Relaxed structures from a DFT study of interstitial Co in InAs (F-43m)

They can include metastable forms and reference structures, such as a clean host or a free molecule. Learned potentials proposed many of the starting structures, and made any amorphous part.

A periodic cell (As64CoIn64, charge +2, atomic moments summing to 2.6 μB), relaxed in r2SCAN+rVV10:
129
Lattice="-12.1647 0 12.1647 0 12.1647 12.1647 -12.1647 12.1647 0" pbc="T T T"
In -0.037 0.041 0.04
In -3.046 3.037 0.013
In -6.061 6.06 0.024
In -9.12 9.113 0.125
In -3.041 0.004 3.042
In -6.071 3.038 3.039
In -0.012 3.04 3.047
In -3.041 6.063 3.041
In -9.117 6.068 3.064
In -12.167 9.118 3.064
In -6.076 9.109 3.064
In -9.127 12.158 3.063
As -4.565 4.556 4.566
As -7.604 7.596 4.569
As -10.643 10.634 4.569
As -13.683 13.674 4.565
In -6.044 0.04 6.046
In -3.035 3.041 6.071
In -9.12 3.057 6.077
In -12.162 6.079 6.087
In -6.084 6.077 6.086
In -0.019 6.068 6.062
In -15.188 9.118 6.082
In -9.124 9.116 6.09
In -3.064 9.11 6.075
In -12.164 12.153 6.085
In -6.087 12.153 6.087
In -9.129 15.176 6.077
As -7.604 4.559 7.604
As -10.645 7.596 7.604
As -4.567 7.596 7.604
As -13.681 10.634 7.604
As -7.604 10.637 7.603
As -16.721 13.682 7.62
As -10.645 13.671 7.604
As -13.677 16.725 7.614
In -9.126 0.131 9.119
In -12.172 3.057 9.128
In -6.078 3.057 9.118
In -15.188 6.068 9.13
In -9.124 6.081 9.123
In -3.061 6.069 9.117
In -18.129 9.112 9.127
In -12.159 9.115 9.124
In -6.09 9.116 9.123
In -0.119 9.115 9.119
In -15.186 12.158 9.12
In -9.125 12.151 9.123
In -3.062 12.158 9.126
In -12.17 15.178 9.118
In -6.077 15.175 9.129
In -9.125 18.114 9.12
As -10.644 4.56 10.643
As -13.681 7.595 10.642
As -7.604 7.596 10.644
As -10.645 10.636 10.643
As -4.568 10.635 10.643
As -13.687 13.678 10.649
As -7.604 13.67 10.644
As -16.726 16.72 10.649
As -16.702 10.655 10.667
As -19.744 13.702 10.667
As -10.665 16.689 10.666
As -13.708 19.737 10.662
In -9.129 3.056 12.168
In -12.164 6.077 12.161
In -6.086 6.08 12.16
In -15.186 9.11 12.168
In -9.125 9.116 12.157
In -3.061 9.119 12.164
In -18.237 12.164 12.176
In -12.162 12.154 12.159
In -6.085 12.154 12.163
In -15.206 15.201 12.164
In -9.118 15.177 12.169
In -12.171 18.231 12.17
As -13.682 4.556 13.683
As -16.725 7.609 13.687
As -10.645 7.596 13.678
As -13.687 10.645 13.682
As -7.605 10.635 13.679
As -19.742 10.655 13.713
As -22.79 13.682 13.692
As -16.723 13.685 13.688
As -10.651 13.678 13.685
As -4.565 13.673 13.684
As -19.763 16.72 13.683
As -13.69 16.719 13.688
As -7.615 16.721 13.682
As -10.662 19.736 13.712
As -16.726 19.756 13.684
As -13.682 22.782 13.684
In -9.132 6.067 15.182
In -12.174 9.11 15.18
In -6.081 9.118 15.183
In -15.208 12.158 15.204
In -9.122 12.159 15.183
In -18.249 15.2 15.206
In -12.165 15.201 15.204
In -15.207 18.241 15.206
As -13.687 7.609 16.725
As -16.727 10.644 16.726
As -10.672 10.657 16.697
As -19.762 13.677 16.726
As -13.692 13.686 16.719
As -7.621 13.679 16.723
As -22.797 16.724 16.733
As -16.725 16.718 16.723
As -10.651 16.72 16.727
As -19.75 19.736 16.698
As -13.687 19.755 16.728
As -16.729 22.782 16.729
In -9.128 9.115 18.12
In -12.179 12.165 18.232
In -15.209 15.2 18.246
In -18.245 18.23 18.24
As -13.711 10.656 19.742
As -10.672 13.705 19.74
As -19.746 16.688 19.747
As -16.705 19.735 19.748
As -16.726 13.677 19.762
As -13.688 16.72 19.762
As -22.753 19.802 19.819
As -19.804 22.764 19.798
Co -21.278 21.372 21.303
As -13.689 13.679 22.792
As -16.732 16.721 22.798
As -19.819 19.795 22.76
As -22.775 22.765 22.776

A periodic cell (As64CoIn64, charge +1, atomic moments summing to 1.9 μB), relaxed in r2SCAN+rVV10 with forces of up to 0.10 eV/Å left:
129
Lattice="-12.1647 0 12.1647 0 12.1647 12.1647 -12.1647 12.1647 0" pbc="T T T"
In -0.025 0.034 0.025
In -3.048 3.049 0.013
In -9.158 9.156 0.034
In -3.044 0.013 3.044
In -6.084 3.048 3.043
In -0.012 3.048 3.048
In -9.123 6.09 3.044
In -3.045 6.084 3.047
In -12.172 9.133 3.047
In -6.09 9.128 3.049
In -9.136 12.169 3.048
As -4.564 4.565 4.566
As -7.604 7.606 4.565
As -10.648 10.645 4.566
As -13.689 13.689 4.571
In -6.041 0.011 6.042
In -3.042 3.049 6.085
In -9.123 3.052 6.085
In -12.159 6.084 6.081
In -6.082 6.086 6.083
In -15.184 9.121 6.075
In -9.126 9.126 6.085
In -3.048 9.128 6.09
In -12.17 12.164 6.083
In -6.083 12.161 6.083
In -9.128 15.178 6.076
As -7.603 4.567 7.604
As -10.645 7.605 7.604
As -4.564 7.606 7.605
As -13.688 10.644 7.606
As -7.603 10.645 7.604
As -16.73 13.685 7.609
As -10.649 13.679 7.606
As -13.678 16.737 7.607
In -9.149 0.056 9.149
In -12.174 3.055 9.132
In -6.084 3.052 9.124
In -15.186 6.079 9.124
In -9.125 6.086 9.125
In -3.043 6.09 9.124
In -18.143 9.131 9.11
In -12.164 9.125 9.124
In -6.085 9.126 9.126
In -15.207 12.162 9.123
In -9.125 12.16 9.125
In -3.048 12.17 9.135
In -12.18 15.188 9.119
In -6.078 15.18 9.127
In -9.139 18.1 9.138
In -0.036 9.157 9.158
As -10.647 4.569 10.647
As -13.684 7.605 10.646
As -7.604 7.605 10.645
As -10.645 10.643 10.645
As -4.566 10.646 10.647
As -13.693 13.678 10.647
As -7.606 13.68 10.648
As -16.721 16.728 10.641
As -16.721 10.66 10.67
As -19.767 13.706 10.657
As -10.683 16.689 10.683
As -13.695 19.771 10.656
In -9.133 3.055 12.174
In -18.206 6.055 12.171
In -12.167 6.085 12.167
In -6.081 6.084 12.159
In -15.197 9.121 12.17
In -9.123 9.125 12.163
In -3.047 9.134 12.172
In -18.262 12.178 12.177
In -12.163 12.163 12.164
In -6.083 12.164 12.169
In -15.209 15.206 12.164
In -9.118 15.189 12.181
In -12.181 18.258 12.181
As -13.689 4.571 13.69
As -16.73 7.613 13.688
As -10.646 7.606 13.684
As -13.685 10.647 13.687
As -7.605 10.645 13.687
As -19.772 10.653 13.695
As -22.812 13.7 13.698
As -16.727 13.688 13.689
As -10.647 13.678 13.693
As -4.57 13.689 13.689
As -19.76 16.727 13.682
As -13.691 16.722 13.691
As -7.606 16.737 13.681
As -16.721 19.761 13.68
As -10.655 19.771 13.695
As -13.693 22.816 13.693
In -9.125 6.079 15.185
In -12.169 9.121 15.198
In -6.075 9.122 15.184
In -15.207 12.165 15.207
In -9.122 12.163 15.207
In -18.248 15.207 15.209
In -12.164 15.206 15.209
In -15.211 18.243 15.21
As -13.685 7.613 16.733
As -16.725 10.643 16.725
As -10.668 10.66 16.723
As -19.764 13.677 16.722
As -13.689 13.688 16.727
As -7.608 13.686 16.731
As -22.789 16.719 16.72
As -16.733 16.728 16.732
As -10.641 16.728 16.722
As -19.75 19.751 16.699
As -13.68 19.761 16.72
As -16.715 22.789 16.715
In -9.11 9.13 18.147
In -12.166 6.057 18.209
In -15.209 15.208 18.248
In -12.176 12.178 18.261
In -18.254 18.245 18.252
As -16.701 19.75 19.748
As -13.695 10.655 19.771
As -16.723 13.679 19.764
As -10.657 13.707 19.767
As -19.755 16.689 19.752
As -13.683 16.728 19.76
As -22.822 19.779 19.807
As -19.788 22.843 19.79
Co -20.852 20.815 20.86
As -13.698 13.701 22.813
As -16.72 16.719 22.789
As -19.803 19.776 22.823
As -22.827 22.842 22.827

A periodic cell (As64CoIn64, charge +2, atomic moments summing to 2.7 μB), relaxed in r2SCAN+rVV10 with forces of up to 0.17 eV/Å left:
129
Lattice="-12.1647 0 12.1647 0 12.1647 12.1647 -12.1647 12.1647 0" pbc="T T T"
In -0.035 0.036 0.038
In -3.045 3.035 0.01
In -6.058 6.055 0.026
In -9.125 9.114 0.124
In -3.041 -0.002 3.042
In -6.073 3.036 3.039
In -0.009 3.038 3.047
In -3.041 6.064 3.042
In -9.12 6.071 3.064
In -12.168 9.12 3.064
In -6.079 9.113 3.065
In -9.127 12.158 3.064
As -4.566 4.558 4.566
As -7.605 7.597 4.57
As -10.642 10.633 4.57
As -13.682 13.672 4.565
In -6.045 0.036 6.047
In -3.036 3.038 6.073
In -9.121 3.058 6.08
In -12.162 6.081 6.087
In -6.085 6.079 6.087
In -0.022 6.061 6.06
In -15.186 9.119 6.08
In -9.124 9.116 6.092
In -3.065 9.113 6.078
In -12.163 12.153 6.086
In -6.088 12.154 6.088
In -9.129 15.175 6.078
As -7.605 4.562 7.605
As -10.644 7.596 7.604
As -4.569 7.598 7.605
As -13.679 10.633 7.605
As -7.603 10.636 7.603
As -16.723 13.683 7.621
As -10.643 13.668 7.604
As -13.68 16.724 7.618
In -9.126 0.124 9.121
In -12.17 3.058 9.127
In -6.08 3.058 9.121
In -15.187 6.07 9.127
In -9.124 6.084 9.124
In -3.062 6.072 9.12
In -18.127 9.114 9.122
In -12.157 9.116 9.124
In -6.091 9.116 9.123
In -0.122 9.117 9.125
In -9.124 12.148 9.123
In -15.185 12.159 9.12
In -3.063 12.158 9.127
In -12.169 15.176 9.119
In -6.079 15.174 9.128
In -9.126 18.116 9.12
As -10.643 4.562 10.641
As -13.68 7.597 10.641
As -7.604 7.597 10.643
As -10.644 10.636 10.643
As -4.569 10.633 10.642
As -7.605 13.668 10.643
As -16.703 10.657 10.664
As -19.746 13.704 10.666
As -13.687 13.679 10.651
As -16.727 16.721 10.652
As -10.665 16.689 10.665
As -13.711 19.738 10.666
In -9.128 3.057 12.167
In -12.163 6.078 12.161
In -6.087 6.082 12.16
In -15.185 9.113 12.168
In -9.125 9.116 12.155
In -3.062 9.12 12.166
In -18.239 12.164 12.174
In -12.161 12.155 12.159
In -6.085 12.152 12.162
In -15.206 15.2 12.165
In -9.119 15.175 12.168
In -12.172 18.231 12.171
As -13.681 4.557 13.682
As -16.727 7.612 13.686
As -10.643 7.597 13.677
As -13.687 10.646 13.684
As -7.606 10.633 13.677
As -19.746 10.657 13.712
As -22.79 13.682 13.69
As -16.725 13.683 13.687
As -10.652 13.678 13.686
As -4.565 13.671 13.683
As -19.759 16.72 13.683
As -13.689 16.717 13.688
As -7.619 16.722 13.683
As -10.667 19.737 13.713
As -16.725 19.754 13.685
As -13.683 22.784 13.684
In -9.129 6.069 15.182
In -12.171 9.113 15.181
In -6.081 9.119 15.183
In -15.208 12.16 15.205
In -9.122 12.158 15.183
In -18.247 15.2 15.206
In -12.167 15.2 15.205
In -15.207 18.24 15.205
As -13.685 7.612 16.726
As -16.727 10.646 16.726
As -10.668 10.657 16.698
As -19.76 13.677 16.725
As -13.691 13.684 16.721
As -7.622 13.68 16.724
As -22.794 16.724 16.731
As -16.724 16.716 16.721
As -10.653 16.72 16.727
As -19.746 19.736 16.697
As -13.687 19.753 16.726
As -16.729 22.784 16.728
In -9.123 9.115 18.12
In -12.177 12.165 18.235
In -15.208 15.2 18.245
In -18.243 18.229 18.239
As -13.711 10.657 19.745
As -10.67 13.705 19.743
As -19.746 16.688 19.746
As -16.702 19.736 19.744
As -16.725 13.677 19.76
As -13.687 16.719 19.759
As -22.756 19.81 19.818
As -19.808 22.761 19.802
Co -21.279 21.359 21.3
As -13.688 13.679 22.792
As -16.731 16.721 22.794
As -19.819 19.803 22.759
As -22.773 22.762 22.772

A periodic cell (As64CoIn64, charge +1, atomic moments summing to 1.9 μB), relaxed in r2SCAN+rVV10 with forces of up to 0.11 eV/Å left:
129
Lattice="-12.1647 0 12.1647 0 12.1647 12.1647 -12.1647 12.1647 0" pbc="T T T"
In -3.02 3.015 0.012
In -12.166 12.162 0.004
In -0.006 3.049 3.045
In -9.113 6.089 3.031
In -15.203 12.164 3.044
In -3.043 6.064 3.089
In -6.098 9.162 3.147
In -9.186 12.185 3.105
As -4.579 4.55 4.576
As -7.612 7.593 4.585
As -10.666 10.619 4.586
As -13.684 13.686 4.56
In -6.074 0.002 6.077
In -9.12 3.047 6.076
In -12.154 6.084 6.072
In -6.08 6.079 6.104
In -15.199 9.132 6.074
In -9.127 9.121 6.107
In -3.034 9.119 6.097
In -12.176 12.172 6.094
In -6.087 12.162 6.085
In -15.199 15.2 6.089
In -9.127 15.215 6.09
In -12.164 18.243 6.082
As -7.609 4.564 7.607
As -10.646 7.596 7.609
As -4.56 7.606 7.608
As -13.692 10.645 7.611
As -7.6 10.645 7.606
As -16.726 13.684 7.606
As -10.641 13.687 7.603
As -13.684 16.728 7.603
In -9.107 0.018 9.105
In -12.16 3.044 9.123
In -6.075 3.054 9.117
In -15.181 6.097 9.098
In -9.125 6.082 9.133
In -3.039 6.081 9.122
In -12.156 9.131 9.119
In -6.083 9.123 9.129
In -0.014 9.119 9.115
In -15.21 12.167 9.129
In -9.126 12.164 9.122
In -3.044 12.164 9.126
In -12.168 15.201 9.118
In -6.094 15.18 9.102
In -9.168 18.231 9.129
As -13.668 7.6 10.633
As -7.603 7.604 10.646
As -10.64 10.645 10.643
As -4.561 10.644 10.645
As -19.771 13.707 10.632
As -13.687 13.685 10.645
As -7.601 13.679 10.643
As -16.725 16.733 10.643
As -13.689 19.771 10.643
As -10.648 4.562 10.651
As -16.748 10.634 10.666
As -10.655 16.716 10.663
In -15.164 9.131 12.145
In -6.039 18.074 12.119
In -9.122 3.05 12.168
In -12.161 6.086 12.171
In -6.081 6.086 12.164
In -9.122 9.125 12.164
In -3.045 9.124 12.165
In -18.24 12.225 12.157
In -12.16 12.166 12.157
In -6.082 12.159 12.165
In -15.199 15.219 12.157
In -9.129 15.182 12.162
In -12.185 18.244 12.163
In -9.225 21.326 12.179
Co -18.726 8.646 12.653
As -16.728 7.595 13.635
As -13.7 4.577 13.687
As -10.641 7.604 13.686
As -13.675 10.648 13.686
As -7.603 10.644 13.686
As -19.768 10.704 13.686
As -22.81 13.688 13.682
As -16.715 13.708 13.689
As -10.646 13.679 13.689
As -4.559 13.678 13.685
As -19.768 16.732 13.686
As -13.688 16.729 13.691
As -7.608 16.699 13.691
As -16.727 19.769 13.686
As -10.664 19.758 13.694
As -13.686 22.809 13.683
In -9.125 6.083 15.207
In -12.157 9.124 15.203
In -6.082 9.125 15.204
In -15.188 12.183 15.188
In -9.123 12.16 15.205
In -18.25 15.216 15.205
In -12.158 15.212 15.202
In -6.078 15.183 15.212
In -15.214 18.247 15.207
In -12.187 21.286 15.209
As -13.683 7.612 16.728
As -10.644 10.644 16.727
As -16.691 10.668 16.737
As -19.763 13.688 16.73
As -13.678 13.693 16.724
As -7.605 13.68 16.729
As -22.807 16.728 16.726
As -16.732 16.727 16.731
As -10.631 16.734 16.714
As -19.768 19.769 16.724
As -13.689 19.762 16.729
As -16.725 22.809 16.723
In -9.121 9.124 18.239
In -12.162 12.167 18.243
In -15.205 15.209 18.242
In -18.251 18.251 18.243
As -13.685 10.652 19.767
As -16.721 13.678 19.756
As -10.643 13.693 19.76
As -19.768 16.743 19.784
As -13.673 16.724 19.756
As -22.808 19.777 19.767
As -16.713 19.765 19.75
As -19.767 22.814 19.756
In -18.227 21.297 21.244
As -13.673 13.678 22.805
As -16.666 16.667 22.751
As -19.712 19.763 22.811
As -22.818 22.831 22.774

A periodic cell (As64CoIn64, charge +1, atomic moments summing to 1.9 μB), relaxed in r2SCAN+rVV10:
129
Lattice="-12.1647 0 12.1647 0 12.1647 12.1647 -12.1647 12.1647 0" pbc="T T T"
In -6.069 3.053 3.029
In -9.123 6.088 3.039
In -12.162 9.125 3.04
In -6.089 9.122 3.045
In -15.199 12.165 3.038
In -12.164 15.198 3.045
As -4.557 4.565 4.564
As -7.608 7.602 4.569
As -10.642 10.644 4.564
As -13.687 13.681 4.568
In -9.122 3.04 6.083
In -3.041 3.04 6.083
In -12.161 6.085 6.077
In -6.082 6.083 6.082
In -15.202 9.123 6.078
In -9.123 9.129 6.083
In -18.241 12.161 6.09
In -12.157 12.165 6.079
As -7.6 4.558 7.599
As -10.64 7.608 7.609
As -4.554 7.599 7.598
As -7.595 10.647 7.601
As -13.681 10.651 7.605
As -16.725 13.686 7.603
As -10.639 13.692 7.598
As -13.686 16.729 7.601
In -12.163 3.042 9.124
In -9.126 6.068 9.113
In -18.244 9.123 9.123
In -12.216 9.08 9.114
In -6.064 9.134 9.108
In -21.287 12.164 9.126
In -15.213 12.161 9.119
In -9.094 12.193 9.096
In -18.247 15.204 9.125
In -12.15 15.218 9.111
In -15.204 18.246 9.125
In -12.166 21.286 9.133
As -10.637 4.559 10.643
As -7.566 7.574 10.612
As -16.724 10.646 10.643
As -10.621 10.645 10.625
As -4.553 10.647 10.639
As -19.764 13.684 10.643
As -13.691 13.704 10.62
As -7.59 13.71 10.639
As -16.721 16.722 10.645
As -10.642 16.744 10.63
As -13.694 7.588 10.669
As -13.689 19.765 10.651
In -6.044 12.194 12.141
In -9.101 15.262 12.146
In -15.197 3.043 12.157
In -18.236 6.094 12.158
In -12.166 6.054 12.167
In -9.109 8.987 12.154
In -21.285 9.126 12.164
In -15.226 9.119 12.167
In -3.038 9.128 12.167
In -24.326 12.165 12.164
In -18.247 12.164 12.165
In -12.27 12.171 12.175
In -21.285 15.198 12.165
In -15.206 15.205 12.167
In -18.235 18.233 12.171
In -12.16 18.252 12.166
Co -9.554 11.707 12.577
As -13.686 4.554 13.693
As -16.726 7.603 13.695
As -10.653 7.568 13.703
As -19.765 10.644 13.686
As -13.711 10.631 13.706
As -7.583 10.653 13.658
As -22.808 13.685 13.687
As -16.725 13.687 13.684
As -10.621 13.717 13.668
As -4.549 13.695 13.687
As -19.762 16.722 13.684
As -13.677 16.72 13.681
As -7.586 16.745 13.687
As -16.731 19.775 13.685
As -10.641 19.769 13.685
As -13.684 22.809 13.686
In -15.2 6.083 15.208
In -12.153 9.127 15.198
In -21.286 12.164 15.204
In -15.234 12.16 15.217
In -18.244 15.204 15.208
In -21.286 18.216 15.215
In -15.2 18.25 15.205
In -9.131 12.17 15.308
In -12.209 15.206 15.252
In -18.244 21.25 15.252
As -13.672 7.606 16.716
As -16.732 10.635 16.737
As -19.763 13.683 16.726
As -13.698 13.659 16.744
As -7.576 13.702 16.734
As -22.811 16.717 16.735
As -16.721 16.73 16.719
As -10.637 16.719 16.72
As -19.787 19.754 16.74
As -13.68 19.771 16.724
As -16.728 22.814 16.723
As -10.658 10.631 16.755
In -12.165 6.083 18.244
In -15.196 9.115 18.24
In -18.242 12.171 18.247
In -21.275 15.205 18.245
In -15.204 15.216 18.248
In -18.233 18.247 18.247
In -12.17 12.16 18.278
In -21.287 21.284 18.271
As -13.692 10.636 19.776
As -16.72 13.692 19.764
As -10.639 13.689 19.769
As -19.762 16.735 19.761
As -13.675 16.731 19.765
As -22.815 19.767 19.771
As -16.72 19.775 19.766
As -19.762 22.811 19.77
In -15.202 12.173 21.285
In -18.227 15.231 21.274
In -15.202 18.247 21.279
In -21.278 18.259 21.28
As -13.68 13.686 22.807
As -16.715 16.735 22.81
As -19.763 19.772 22.808
As -22.807 22.809 22.809

A periodic cell (As27CoIn27, charge +1, atomic moments summing to 1.9 μB), relaxed in r2SCAN+rVV10 with forces of up to 0.14 eV/Å left:
55
Lattice="9.1235 0 -9.1235 0 9.1235 -9.1235 9.1235 9.1235 0" pbc="T T T"
As 10.657 10.568 -16.794
As 13.68 13.668 -16.766
As 16.713 16.694 -16.747
In 9.135 11.977 -15.227
In 15.186 12.174 -15.215
In 12.218 15.213 -15.246
In 15.203 18.212 -15.225
As 10.643 13.648 -13.786
As 10.627 7.579 -13.698
As 7.579 10.586 -13.673
As 13.651 10.646 -13.715
As 16.708 13.676 -13.697
As 13.682 16.717 -13.686
In 12.129 6.072 -12.162
In 9.119 9.082 -12.161
In 18.227 12.178 -12.17
In 15.206 15.199 -12.174
In 15.14 9.16 -12.128
In 12.152 12.14 -12.129
As 4.534 10.625 -10.67
As 7.574 13.656 -10.676
As 13.667 13.696 -10.652
As 10.621 16.699 -10.694
As 10.62 4.552 -10.636
As 7.585 7.585 -10.639
As 13.658 7.581 -10.649
As 10.608 10.627 -10.646
As 16.72 10.647 -10.645
In 9.136 6.104 -9.129
In 6.064 9.124 -9.148
In 12.16 9.134 -9.129
In 15.155 12.146 -9.136
In 9.101 12.168 -9.136
In 12.121 15.196 -9.141
As 7.63 4.546 -7.573
As 4.529 7.598 -7.65
As 10.626 7.619 -7.579
As 13.675 10.631 -7.586
As 7.559 10.66 -7.636
As 10.62 13.673 -7.618
In 5.961 6.095 -6.071
In 3.03 9.092 -6.089
In 9.1 9.205 -6.103
In 12.139 12.163 -6.098
In 9.108 15.19 -6.092
Co 8.814 5.697 -5.792
As 4.52 4.539 -4.553
As 7.566 7.637 -4.616
As 10.63 10.659 -4.558
In 6.058 3.016 -3.065
In 12.142 9.113 -3.069
In 9.065 6.07 -3.037
In 3.029 3.03 -0.023
In 6.077 6.07 -0.027
In 9.093 9.076 -0.038

A periodic cell (As64CoIn64, charge +1, atomic moments summing to 1.9 μB), relaxed in r2SCAN+rVV10 with forces of up to 0.11 eV/Å left:
129
Lattice="-12.1647 0 12.1647 0 12.1647 12.1647 -12.1647 12.1647 0" pbc="T T T"
As -7.614 7.615 4.529
As -13.649 13.636 4.514
As -4.532 4.552 4.564
As -10.638 10.636 4.555
In -6.174 6.099 6.092
In -9.127 9.118 6.079
In -12.152 12.141 6.086
In -15.18 15.049 6.069
Co -3.355 5.683 6.4
As -13.656 16.71 7.549
As -7.622 4.551 7.615
As -10.646 7.602 7.599
As -4.559 7.652 7.567
As -13.682 10.633 7.6
As -7.603 10.645 7.588
As -16.736 13.646 7.619
As -10.654 13.694 7.595
In -12.171 3.046 9.125
In -6.08 3.037 9.114
In -15.204 6.084 9.121
In -9.144 6.082 9.127
In -12.162 9.12 9.125
In -15.2 12.131 9.132
In -9.125 12.168 9.12
In -6.083 15.207 9.124
In -6.129 9.147 9.168
In -12.154 15.172 9.176
In -15.23 18.25 9.166
As -10.649 4.56 10.649
As -13.683 7.602 10.643
As -10.641 10.646 10.638
As -4.553 10.648 10.64
As -19.763 13.684 10.634
As -7.602 13.685 10.64
As -16.736 16.714 10.648
As -10.641 16.736 10.643
As -13.673 19.767 10.623
As -7.615 7.586 10.653
As -16.728 10.633 10.653
As -13.704 13.671 10.655
In -3.043 9.109 12.149
In -9.118 3.039 12.155
In -15.21 3.05 12.164
In -18.24 6.084 12.159
In -12.161 6.09 12.163
In -15.195 9.122 12.164
In -9.128 9.131 12.167
In -18.247 12.166 12.16
In -12.154 12.16 12.168
In -6.085 12.169 12.164
In -15.206 15.207 12.175
In -9.121 15.201 12.162
In -18.246 18.246 12.17
In -12.17 18.245 12.164
As -13.679 4.564 13.682
As -16.725 7.607 13.682
As -10.646 7.609 13.688
As -19.77 10.648 13.679
As -13.682 10.647 13.685
As -7.599 10.646 13.682
As -22.803 13.682 13.675
As -16.734 13.692 13.68
As -10.641 13.688 13.684
As -4.558 13.693 13.693
As -19.765 16.722 13.677
As -13.684 16.728 13.683
As -7.602 16.737 13.684
As -16.722 19.764 13.678
As -10.652 19.772 13.675
As -13.685 22.793 13.664
In -12.151 3.047 15.188
In -15.185 6.101 15.18
In -9.109 6.089 15.189
In -18.24 9.136 15.191
In -12.159 9.137 15.209
In -6.082 9.117 15.195
In -3.049 12.133 15.181
In -21.288 12.165 15.204
In -15.199 12.185 15.188
In -9.123 12.163 15.199
In -18.248 15.209 15.207
In -12.165 15.206 15.201
In -6.132 15.172 15.194
In -15.206 18.245 15.204
In -9.144 18.245 15.194
In -12.17 21.286 15.202
As -16.735 10.675 16.7
As -10.638 10.651 16.73
As -19.773 13.69 16.725
As -13.684 13.692 16.722
As -7.611 13.675 16.75
As -22.789 16.723 16.705
As -16.726 16.728 16.724
As -10.649 16.729 16.722
As -19.761 19.765 16.72
As -13.685 19.766 16.723
As -16.724 22.796 16.72
As -13.696 7.61 16.753
In -9.11 9.127 18.235
In -15.2 9.211 18.233
In -18.248 12.18 18.244
In -12.155 12.183 18.238
In -21.284 15.211 18.248
In -15.205 15.211 18.244
In -9.143 15.207 18.244
In -18.244 18.247 18.244
In -12.169 18.247 18.245
In -24.266 18.262 18.223
In -15.205 21.279 18.245
In -18.247 24.301 18.241
As -13.669 10.673 19.773
As -16.727 13.693 19.765
As -10.645 13.692 19.773
As -19.763 16.727 19.766
As -13.685 16.728 19.766
As -22.79 19.778 19.768
As -16.726 19.767 19.768
As -19.766 22.801 19.77
In -12.157 9.132 21.271
In -15.206 12.183 21.287
In -9.122 12.164 21.282
In -21.275 18.248 21.285
In -18.245 21.282 21.289
As -13.688 13.693 22.816
As -16.726 16.728 22.806
As -19.767 19.767 22.813
As -22.808 22.81 22.803
In -12.165 12.164 24.323
In -21.29 21.29 24.325

A periodic cell (As64CoIn64, charge +2, atomic moments summing to 2.6 μB), relaxed in r2SCAN+rVV10 with forces of up to 0.14 eV/Å left:
129
Lattice="-12.1647 0 12.1647 0 12.1647 12.1647 -12.1647 12.1647 0" pbc="T T T"
In -3.025 3.019 0.015
In -6.057 6.064 0.025
In -6.077 3.038 3.048
In -9.122 12.163 3.048
In -12.151 15.197 3.044
In -9.116 6.082 3.053
In -3.026 6.072 3.055
In -6.072 9.12 3.062
As -4.565 4.566 4.562
As -7.598 7.603 4.569
As -10.647 10.62 4.578
As -13.707 13.685 4.557
In -12.154 12.203 6.045
In -6.085 0.001 6.081
In -9.119 3.039 6.091
In -3.035 3.068 6.076
In -12.141 6.065 6.114
In -6.076 6.086 6.09
In -9.103 9.12 6.098
In -3.037 9.118 6.092
In -6.077 12.158 6.091
In -9.126 15.193 6.079
In -12.167 18.241 6.083
As -7.601 4.565 7.603
As -10.62 7.591 7.614
As -4.558 7.601 7.609
As -7.593 10.641 7.614
As -16.744 13.712 7.585
As -10.649 13.669 7.623
As -13.683 16.727 7.61
As -13.691 10.608 7.671
Co -15.66 9.485 8.7
In -12.153 3.019 9.143
In -6.087 3.066 9.131
In -9.107 6.07 9.144
In -3.04 6.086 9.127
In -6.074 9.118 9.132
In -0.009 9.119 9.125
In -9.101 12.162 9.132
In -3.038 12.157 9.129
In -15.18 12.344 9.148
In -12.15 15.228 9.122
In -6.073 15.195 9.125
In -9.144 18.235 9.113
In -15.168 6.002 9.165
In -12.082 9.099 9.171
As -13.689 7.613 10.644
As -16.673 10.61 10.639
As -4.56 10.642 10.649
As -19.777 13.686 10.62
As -7.598 13.692 10.65
As -16.721 16.727 10.65
As -13.684 19.764 10.648
As -10.637 4.551 10.651
As -7.594 7.599 10.652
As -10.613 10.653 10.674
As -13.635 13.721 10.703
As -10.639 16.727 10.657
In -12.151 6.064 12.182
In -15.167 9.101 12.245
In -9.103 9.11 12.182
In -3.041 9.12 12.161
In -18.296 12.207 12.182
In -12.134 12.153 12.198
In -6.077 12.164 12.161
In -21.288 15.197 12.18
In -15.214 15.231 12.187
In -9.114 15.208 12.171
In -18.247 18.242 12.168
In -12.169 18.249 12.166
In -9.143 21.288 12.175
In -12.163 24.317 12.169
As -13.68 4.551 13.695
As -16.722 7.591 13.708
As -10.642 7.599 13.69
As -19.759 10.619 13.686
As -13.665 10.654 13.714
As -7.603 10.655 13.687
As -22.806 13.667 13.69
As -16.714 13.671 13.686
As -10.632 13.698 13.701
As -4.565 13.682 13.688
As -19.761 16.716 13.688
As -13.678 16.729 13.699
As -7.599 16.725 13.697
As -16.724 19.763 13.684
As -10.642 19.755 13.695
As -13.684 22.797 13.686
In -12.157 9.109 15.223
In -6.09 9.117 15.177
In -15.204 12.161 15.229
In -9.119 12.166 15.214
In -3.036 12.163 15.183
In -18.257 15.195 15.21
In -12.162 15.209 15.22
In -21.297 18.225 15.201
In -15.219 18.24 15.197
In -12.159 21.289 15.197
As -13.683 7.599 16.735
As -16.721 10.641 16.738
As -10.652 10.655 16.724
As -19.765 13.671 16.734
As -13.687 13.692 16.732
As -7.599 13.686 16.733
As -22.809 16.716 16.736
As -16.722 16.724 16.736
As -10.636 16.725 16.736
As -13.653 19.725 16.719
As -19.79 19.789 16.707
As -16.749 22.821 16.701
In -15.194 21.285 18.109
In -9.163 9.116 18.236
In -18.312 18.232 18.19
In -12.175 12.164 18.252
In -15.21 15.195 18.26
As -19.801 22.822 19.74
As -13.684 10.642 19.771
As -16.723 13.678 19.775
As -10.647 13.683 19.764
As -19.764 16.722 19.779
As -13.666 16.7 19.773
As -16.692 19.727 19.807
As -22.817 19.763 19.77
In -9.153 12.163 21.291
In -18.409 21.28 21.299
As -13.681 13.67 22.817
As -16.724 16.7 22.833
As -19.789 19.721 22.846
As -22.812 22.797 22.811
